Simulation summary

DFT (r2SCAN) predicts that Mo3Nb4Ti in P4/mmm, No. 123 has a volume per atom of 16.9 Å^3/atom.
DFT (PBEsol) gives O5Ta2 in C2/m, No. 12 (-2% biaxial strain in the (100) plane) a volume per atom of 17.4 Å^3/atom. In the lab, unstrained O5Ta2 (Pmmm) shows a volume of 12.73 Å³/atom (diffraction).
vdW-DF-C09 gives CdS3Si in R-3, No. 148 a volume per atom of 18.9 Å^3/atom.
DFT (LDA) gives CdS3Zn2 in I-4m2, No. 119 a volume per atom of 20.1 Å^3/atom.
SevenNet-l3i5 (machine-learned potential) gives Pd5Ru in P-62m, No. 189 a volume per atom of 15.2 Å^3/atom.
DFT (LDA) gives AlP in P42/mnm, No. 136 a volume per atom of 21.0 Å^3/atom.
SevenNet-l3i5 (machine-learned potential) gives Ag4Se5Te in I4/m, No. 87 a volume per atom of 22.8 Å^3/atom.
PET-OMat-S (machine-learned potential) predicts that CdHg3Rh2 in Cmmm, No. 65 has a volume per atom of 18.7 Å^3/atom.
hybrid DFT (HSE06) predicts that MgN2Ti in R-3m, No. 166 (+2% biaxial strain in the (0001) plane) has a volume per atom of 10.0 Å^3/atom.
DFT (r2SCAN) predicts that La2O6ScY in P1, No. 1 has a volume per atom of 15.7 Å^3/atom.
optB88-vdW gives Al2CuLiS4 in I-4, No. 82 a volume per atom of 19.2 Å^3/atom.
DFT (PBEsol) gives InRe in P6/mmm, No. 191 a volume per atom of 20.1 Å^3/atom.
PET-OMat-S (machine-learned potential) predicts that CdSe in R3m, No. 160 has a volume per atom of 29.9 Å^3/atom. When CdSe (P63mc) is measured, the volume is 28.05 Å³/atom (diffraction).
rVV10 predicts that Br6Li2Mo in R-3, No. 148 has a volume per atom of 25.4 Å^3/atom.
SCAN+rVV10 predicts that Tl2CdZnF6 in P4/mmm has a volume per atom of 15.4 Å^3/atom.
MS2 predicts that LiScAuIn in F-43m has a volume per atom of 17.8 Å^3/atom.
PET-MAD-S 1.6 (machine-learned potential) gives Sr2NF in R-3m a volume per atom of 19.1 Å^3/atom.
hybrid DFT (HSE06) gives CaFH3K2 in Immm, No. 71 (-0.5% biaxial strain in the (001) plane) a volume per atom of 19.5 Å^3/atom.
MACE-MPA-0 (machine-learned potential) predicts that AgMg4Sc in P4/mmm, No. 123 has a volume per atom of 21.6 Å^3/atom.
DFT (PBEsol) gives Zr4TiZn in P4/mmm a volume per atom of 19.9 Å^3/atom.
hybrid DFT (HSE06) gives RuSn2 in I4/mcm, No. 140 (+0.8% biaxial strain in the (100) plane) a volume per atom of 19.5 Å^3/atom. When unstrained RuSn2 (I4/mcm) is measured, the volume is 19.37 Å³/atom (diffraction).
DFT (PBEsol) gives NNaO3 in R32, No. 155 a volume per atom of 12.9 Å^3/atom. Experiment gives NNaO3 (R-3c) a volume of 12.50 Å³/atom (diffraction).
PET-MAD-S 1.6 (machine-learned potential) predicts that CaCo2Si2 in I4/mmm, No. 139 (+1.2% biaxial strain in the (001) plane) has a volume per atom of 14.9 Å^3/atom.
DFT (PBEsol) predicts that HfLa2N in Immm, No. 71 has a volume per atom of 24.5 Å^3/atom.
r2SCAN-L predicts that La2NiP2 in I4/mmm, No. 139 (+1.5% biaxial strain in the (100) plane) has a volume per atom of 25.2 Å^3/atom.
DFT (PBEsol) gives Ge2Sn3 in R3m, No. 160 a volume per atom of 29.9 Å^3/atom.
hybrid DFT (HSE06) gives SSr3Te2 in I4/mmm, No. 139 a volume per atom of 34.3 Å^3/atom.
DFT (r2SCAN) gives AgLa5 in P4/mmm, No. 123 (+1% biaxial strain in the (110) plane) a volume per atom of 33.8 Å^3/atom.
MACE-MPA-0 (machine-learned potential) predicts that AgCo4Nb in F-43m, No. 216 has a volume per atom of 12.8 Å^3/atom.
TM predicts that AuInSb2 in Cmmm, No. 65 has a volume per atom of 25.1 Å^3/atom.
PET-OMat-S (machine-learned potential) gives CuGa2Ni2RuV2 in C222, No. 21 a volume per atom of 12.8 Å^3/atom.
hybrid DFT (HSE06) gives In2AlPSb2 in Cm (at 1 GPa) a volume per atom of 29.1 Å^3/atom.